First-principles data

When ZrNb2C3 in C2/m is calculated with r2SCAN, the modulus of rigidity (G) is 204 GPa and the elastic modulus (E) is 494 GPa.
When Mo3Fe3SiP2 in No. 189 is calculated with r2SCAN, the net magnetic moment μ is 0.00 Bohr magnetons per atom.
When CsAu3Ga4 in No. 123 is calculated with r2SCAN+rVV10, the average volume per atom is 23.6 Å^3/atom.
When Ni5Be4Zn in R-3m is calculated with r2SCAN, the calculated energy band gap is 0.00 eV.
When the (001) face of (N2O)(SO2F2)2 in No. 1 is calculated with r2SCAN+rVV10 (remark: may be polar), the specific surface energy is 0.14 J m⁻².
In experiments on ZnF2 (P42/mnm), the volume is 11.56 Å³/atom (293 K, diffraction). We ran HSE06 on ZnF2 (zinc fluoride) in No. 122 and found that its average volume per atom is 25.5 Å^3/atom.
When NaSr4O4F in No. 87 is calculated with r2SCAN, the modulus of rigidity (G) is 47 GPa and the elastic modulus (E) is 118 GPa.
When Th2Ni11Zn6 in No. 166 is calculated with r2SCAN, the average volume per atom is 13.5 Å^3/atom.
When the (100) face of HoWO4Br in No. 2 is calculated with r2SCAN, the specific surface energy is 0.54 J m⁻².
When Li2Ni2Al3 in No. 139 is calculated with r2SCAN, the net magnetic moment μ is 0.00 Bohr magnetons per atom.
When CeBiHf6Si8O32 in No. 82 is calculated with r2SCAN, the bulk modulus is 231 GPa.
We ran r2SCAN+rVV10 on Ag2SnBr4 in No. 139 and found that its ΔEf is -0.56 eV/atom.
When the (131) face of NaZr2N3 in No. 12 is calculated with r2SCAN, the valence band maximum below the vacuum level is 3.92 eV.
Measurements on CrVO4 (Cmcm) find a volume of 11.38 Å³/atom (diffraction). We ran r2SCAN+U on orthorhombic CrVO4 in Cmcm and found that its average volume per atom is 11.5 Å^3/atom.
When the (01-15) surface of Sr3Ru2O9 in R-3m is calculated with r2SCAN, the work function Φ is 5.70 eV.
When VSiAs in No. 62 is calculated with PBEsol, the modulus of rigidity (G) is 126 GPa and the elastic modulus (E) is 299 GPa.
When Ba6Ga10Al2O23(O2) in No. 5 is calculated with r2SCAN, the hole polaron level depth (ε_pol − E_VBM) is 3.28 eV and the EST(h⁺) is 1.57 eV.
When H_{i} in Sc3SbTe3 in No. 221 is calculated with r2SCAN+rVV10, the binding energy of a single interstitial H atom is -0.41 eV, the excess volume of the cell with one added H atom over the pristine cell is 4.3 Å³ and the change in total magnetization of the cell upon insertion of one H atom is 0.00 μ_B.
When YSi (yttrium monosilicide) in No. 62 is calculated with r2SCAN, the modulus of rigidity (G) is 71 GPa and the elastic modulus (E) is 171 GPa.
We ran RPBE on the (001) face of Ni3Pd2Au in No. 2 and found that its RPBE E_ads(CO, molecular) is -1.27 eV.
We ran r2SCAN+rVV10 on the (0001) face of CsHfReN4 in No. 147 and found that its valence band maximum below the vacuum level is 4.31 eV.
We ran r2SCAN on the (100) face of Mn4ZnC2 in No. 62 and found that its work function Φ is 4.56 eV.
We ran r2SCAN+rVV10 on BiAsTe3 in No. 11 and found that its average volume per atom is 33.0 Å^3/atom.
We ran r2SCAN on Li5Ag4CuSc6In4O20 in No. 12 and found that its r2SCAN electronic dielectric constant is 4.58.